DFT results

When CoPt5 (C2/m) (at 16 GPa) is calculated with r2SCAN+rVV10, the total magnetic moment per atom is 0.62 μ_B/atom. We ran PBEsol on Ag3Rh3Ru2 (Pmm2) and found that its total magnetic moment per atom is 0.09 μ_B/atom. We ran HSE06 on AgCo9Cu2 (P-1) (-1.5% biaxial (001) strain at constant perpendicular cell length) and found that its total magnetic moment per atom is 1.49 μ_B/atom. When F6InTi (R-3) is calculated with r2SCAN, the total magnetic moment per atom is 0.12 μ_B/atom. We ran r2SCAN on iron selenide (FeSe) (P6_3/mmc) (remark: doubtful: it relaxed to a cell whose proportions differ from the given one's by over 8%) and found that its total magnetic moment per atom is 1.99 μ_B/atom. We ran TASK on Fe13Ga3 (Amm2) (10 GPa) and found that its total magnetic moment per atom is 2.15 μ_B/atom. When CoMnNbPt (Pmmm) is calculated with PBEsol, the total magnetic moment per atom is 0.41 μ_B/atom. We ran HSE06 on MnRuIrGa (R3m) and found that its total magnetic moment per atom is 0.00 μ_B/atom. When Pd9NiAg2 (P4/mmm) (-1% biaxial strain in the (001) plane) is calculated with PBEsol+SOC (remark: doubtful: the k-mesh, or the interpolation on it, may be too coarse), the total magnetic moment per atom is 0.12 μ_B/atom. We ran BEEF-vdW on Se8VW3 (P-6m2) and found that its total magnetic moment per atom is 0.08 μ_B/atom. When MnFe2Sn (P4/mmm) is calculated with PBEsol (remark: doubtful), the total magnetic moment per atom is 0.28 μ_B/atom. As measured, MnFe2Sn (P63/mmc) has a saturation moment per atom of 1.468 μB (polycrystal, 10 K). We ran PBEsol on bismuth ferrite (BiFeO3) (R3m) and found that its total magnetic moment per atom is 0.65 μ_B/atom. When BiFeO3 (perovskite) is measured, the saturation moment per atom is 0.01 μB (in a saturating field, 5 K, weak ferromagnetism of canted antiferromagnet, epitaxial film, SQUID magnetometry). We ran PBEsol on Co4Ir2MoW (Amm2) (+1% (001) biaxial strain) and found that its total magnetic moment per atom is 0.19 μ_B/atom. We ran PBEsol on MnSe4TeZn4 (I-4) (lattice fixed to that of Cd4MnSe4Te) and found that its total magnetic moment per atom is 0.50 μ_B/atom. When cubic quadruple perovskite LaMn7O12 (8 GPa) is calculated with N12, the total magnetic moment per atom is 1.27 μ_B/atom. When LaMn7O12 (C2/m) is measured, the net moment is 0.2 μB/atom (a remanent moment, at a low temperature, by magnetisation measurements, on a polycrystal). When Ag2Ge2Sm (I4/mmm) is calculated with r2SCAN, the total magnetic moment per atom is 1.14 μ_B/atom. We ran SCAN+rVV10 on MgFe3O4 (Pm-3m) (spins parallel) and found that its total magnetic moment per atom is 1.50 μ_B/atom. We ran LDA on AsTeU (P4/nmm) (+3% (001) biaxial strain) and found that its total magnetic moment per atom is 0.70 μ_B/atom. In experiments on unstrained AsTeU (I4/mmm), the saturation moment per atom is 0.43 μB (magnetization). When iron digermanide (FeGe2) (I4/mcm) (uniaxial strain ∥ [100]: +3%) is calculated with PBEsol, the total magnetic moment per atom is 0.38 μ_B/atom. We ran PBEsol on CoRh5 (P4/mmm) (uniaxial strain ∥ [001]: -3%) and found that its total magnetic moment per atom is 0.00 μ_B/atom. When Fe2CoPd3 (P2/m) is calculated with PBEsol, the total magnetic moment per atom is 1.47 μ_B/atom. When CoIr2PdSi2 (P3m1) is calculated with HSEsol, the total magnetic moment per atom is 0.32 μ_B/atom. We ran WC on manganese aluminum (MnAl) (P4/mmm) and found that its total magnetic moment per atom is 1.12 μ_B/atom. When Rh2O3(II)-type ferric oxide (-2.25% (100) biaxial strain) is calculated with BEEF-vdW, the total magnetic moment per atom is 1.52 μ_B/atom. Measurements on unstrained Fe2O3 (maghemite (γ)) find a saturation moment per atom of 0.476 μB (0 K).